Simulation summary

According to PBE, KLuS2 in R-3m (remark: without LO-TO splitting) has a highest-frequency Γ mode without LO–TO splitting of 274 cm^-1. As measured, it has a highest zone-centre phonon of 287 cm⁻¹ (single crystal, 300 K, Raman).
At the PBEsol level, niobium diphosphide (NbP2) in P6/mmm shows a density ρ of 5.980 g/cm^3, a nearest-neighbor distance averaged over all atoms of 2.525 Å, an a-axis lattice constant of 4.139 Å, a c-axis lattice parameter of 2.898 Å and an average distance from the P site to its 3 nearest neighbors of 2.390 Å. In experiments on NbP2 (C2/m), the density is 5.392 g/cm³ (X-ray).
According to PBE, a sheet of WSTe (-0.5% biaxial strain in its plane) (remark: doubtful) has an ionization potential of 4.3 eV.
According to WC, InFeO3 in R3c (non-spin-polarized) (remark: doubtful: it includes the strain energy of another functional's geometry) has an energy relative to the ferromagnetically initialized state of 235.7 meV per Fe atom.
At the PBEsol level, InGa5P6 in P3m1 shows a hole effective mass (harmonic mean over directions) of 0.304 m0.
At the RPBE level, brookite (titanium dioxide) (+0.5% (001) biaxial strain) shows a CBM effective mass of 1.63 m0. Experimentally, unstrained TiO2 (anatase, I41/amd) has an electron mass of 1 m_e (single crystal).
At the LAK level, Zr3TaAl2C2 in P3m1 (-0.75% uniaxial deformation along [0001]) shows a calculated energy gap of 0.0 eV.
According to PBEsol, MgScAlO4 in R3m (+1.6% uniaxial deformation along [11-20]) has a volume of 11 Å³ per atom.
At the PBEsol level, NaInSe2 in R-3m (+2.4% uniaxial strain along [1-100]) shows a strain energy per atom of 2.868 meV/atom and an applied uniaxial stress (σ > 0 for tension) of 1.647 GPa.
At the PBE+U level, NaGd3GeS7 in P63 shows a volume of 22 Å³ per atom.
According to PBE, Si6CGe5 in P3m1 (-0.8% (0001) biaxial strain) has an a-axis lattice constant of 3.815 Å, a c-axis lattice parameter of 18.93 Å, a density ρ of 3.783 g/cm^3, a nearest-neighbor distance averaged over all atoms of 2.286 Å, a shortest Si nearest-neighbour distance of 1.909 Å and a first-shell Si bond distance (max.) of 2.420 Å.
According to PBE+D3(BJ), BiSbTe3 in Cm has an a-axis lattice constant of 20.20 Å, a b lattice parameter of 4.328 Å, a c-axis lattice parameter of 14.16 Å, a density ρ of 7.284 g/cm^3 and a nearest-neighbor distance averaged over all atoms of 3.063 Å.
At the MACE-MPA-0 (machine-learned potential) level, In3Te2S in P-3m1 (-0.75% biaxial strain in the (0001) plane) shows a volume of 28 Å³ per atom.
According to LDA, TiAl in P-6m2 (+2% biaxial strain in the (0001) plane, other dimensions held) has a frequency of the lowest Γ-point optical mode (negative values denote imaginary frequencies) of 179.2 cm^-1.
According to PBE, Ge3SiO8 in Pmm2 has a formation enthalpy of -1.8 eV atom⁻¹.
At the PBEsol level, TaCo2 in Fd-3m (+0.5% (111) biaxial strain) shows a magnetic moment of 0.2 μ_B/atom.